At the MACE-MPA-0 (machine-learned potential) level, Ti4MoCu3 in P4/mmm, no. 123 ([100] axis strained uniaxially by -2.4%) shows a strain energy per atom of 2.310 meV per atom and an applied uniaxial stress (σ > 0 for tension) of -1.967 GPa.
Experiment gives LaScO3 (Pnma) a band gap of 6.0 eV (onset of optical conductivity). At the DFT-HSE06 level, LaScO3 in R-3c, no. 167 shows a calculated min. direct gap of 5.840 eV.
At the DFT-r2SCAN level, Hf2RuAl3 in P6_3/mmc, no. 194 shows a near-Fermi-level density of states (DOS, window half-width ≈ 0.4 eV) of 0.675 states/eV per atom.
According to DFT-r2SCAN, Pb3SnS4 in Pmma, no. 51 has a calculated energy band gap of 0.53 eV.
According to DD-RSH-CAM, BaMgSeSO8 in R3 (at 10 GPa) has a calculated energy band gap of 9.41 eV.
At the r2SCAN+D3(BJ) level, PtS2 in P-3m1, no. 164 (lattice fixed to that of NiS2) shows a mean nearest-neighbor separation of 2.332 Å and an average Pt-site bond length (6 nearest neighbors) of 2.332 Å.
According to GLLB-SC, SrAsP2 in P-1 has a me* of 0.38 mₑ.
At the DFT-PBEsol level, HgNiC4N4S4 in I-4, no. 82 shows a magnetic moment per atom of 0.14 μB/atom.
Measurements on unstrained Zn3P2 (P42/nmc) find a band gap of 1.5 eV (300 K, direct). At the DFT-r2SCAN level, alpha-Zn3P2 in P4_2/nmc, no. 137 ((001) plane strained biaxially by -1%) shows a calculated min. direct gap of 0.682 eV.
At the PBEsol+D3(BJ) level, SrCu in R-3m, no. 166 shows a near-Fermi-level density of states (DOS, window half-width ≈ 0.2 eV) of 0.565 states/eV per atom and a mean Fermi velocity ⟨vF⟩ of 4.933 10⁵ m/s.
At the DFT-HSE06 level, In5AlN3As3 in P3m1, no. 156 shows a near-Fermi-level density of states (DOS, window half-width ≈ 0.4 eV) of 0.109 states/eV per atom.
According to EAM (force field), MoCo2Pt in I4/mmm (at 2.5 GPa) (remark: doubtful) has a V/N of 12.9 A^3/atom.
At the DFT-PBEsol level, BaTiPb2O6 in P4mm, no. 99 shows a V/N of 14.5 A^3/atom.
At the DFT-HSE06 level, Mg3N2 in P-3m1 shows a me* of 0.20 mₑ.
At the DFT-r2SCAN level, PdAuCu3In in P3m1, no. 156 shows a near-Fermi-level density of states (DOS, window half-width ≈ 0.2 eV) of 0.322 states/eV per atom.
According to MACE-MPA-0 (machine-learned potential), Co2PtAl4 in Imm2 has a V/N of 13.7 A^3/atom.
At the DFT-r2SCAN level, Ti3Si4C7 in R3m, no. 160 (at 1.5 GPa) shows an optical transition energy (median) of 4.301 eV.
At the DFT (LDA) level, Ni5InAs in P4/mmm shows a near-Fermi-level density of states (DOS, window half-width ≈ 0.2 eV) of 0.241 states/eV per atom.
According to vdW-DF2, V2WSiGe5 in P1, no. 1 ([010] axis strained uniaxially by -3.6%) has a near-Fermi-level density of states (DOS, window half-width ≈ 0.2 eV) of 0.514 states/eV per atom.
At the DFT-HSE06 level, ordered WS1.75Te0.25 in P3m1, no. 156 shows a calculated energy band gap of 0.62 eV.
According to DFT-PBEsol, Cu3Fe2Co in Pm, no. 6 (at 6 GPa) has a distance from iron to the furthest atom in its first coordination sphere of 2.544 Å and a ΔV/V of -3.194 %.
At the PET-OMat-S (machine-learned potential) level, MgCu2SiS4 in I-42m, no. 121 shows a formation energy per atom of -0.71 eV per atom.
At the DFT (LDA) level, V4S2Te3Se3 in Pm, no. 6 (remark: doubtful: it includes the strain energy of another functional's geometry) shows a formation energy per atom of -0.64 eV per atom.
Measurements on V (Im-3m) find a volume of 13.82 Å³/atom (diffraction). According to DFT-HSE06, V in Im-3m has a V/N of 13.1 A^3/atom.